| Compound | Symmetry | System | Method | Remark | Theoretical smallest direct gap [eV] | experiment |
|---|---|---|---|---|---|---|
| hexagonal Na3Sb | - | based on the r²SCAN-rVV10 crystal structure | LC-ωPBE | - | 4.94 | band gap 1.1 eV (α) |
| rock-salt SnTe | Fm-3m | on the r2SCAN structure | r2SCAN0 | - | 0.84 | band gap 0.18 eV (rock salt) |
| wurtzite AlN | P63mc | on the r2SCAN structure | DD-RSH-CAM | - | 6.47 | band gap 6.2 eV (2H, direct) |
| InGdBa2Se5 | Cmc21 | - | PBE0 | - | 2.75 | band gap 2.24 eV (diffuse reflectance) |
| NaCl-type SrSe | - | based on the r²SCAN-rVV10 crystal structure | DD-RSH-CAM with spin-orbit coupling | - | 4.25 | smallest direct gap 4.47 eV (single crystal, optical spectra) |
| bismutocolumbite (NbBiO4) | - | - | r2SCAN+D4 | - | 3.55 | NbBiO4 (P-1): band gap 3.36 eV (powder, diffuse reflectance) |
| empressite (AgTe) | - | - | vdW-DF2 | it relaxed far from the starting structure | 0.52 | band gap 0.73 eV (orthorhombic) |
| YVO4 | I41/amd | - | r2SCANh | - | 4.26 | band gap 3.8 eV |
| calcite-type ZnCO3 | - | - | r2SCAN0 | - | 8.14 | - |
| Cs2KMnF6 | Fm-3m | - | BEEF-vdW | - | 0.52 | - |
| cotunnite (PbCl2) | Pnma | based on the r²SCAN-rVV10 crystal structure | G₀W₀@r2SCAN | - | 5.76 | band gap 4.86 eV (probably a direct gap, at an unstated temperature, from optical spectra, on microcrystals embedded in NaCl) |
| iseite (Mo3Mn2O8) | - | lattice parameters and atomic positions from r2SCAN+U | r2SCANh | - | 2.28 | - |